First-principles data

bulk Janus 3R-MoSSe, +1.5% (0001) biaxial strain by GW (G0W0 from HSE06) (remark: doubtful: the step to a band edge, which was taken from another method's bands, may not hold here) => calculated electronic band gap 1.16 eV; vs experiment: MoSSe (P3m1): optical gap = 1.68 eV (film, 1 layer, photoluminescence)
Au₄SnSiBi₄ (Pm, No. 6) by PBEsol => calculated electronic band gap 0.00 eV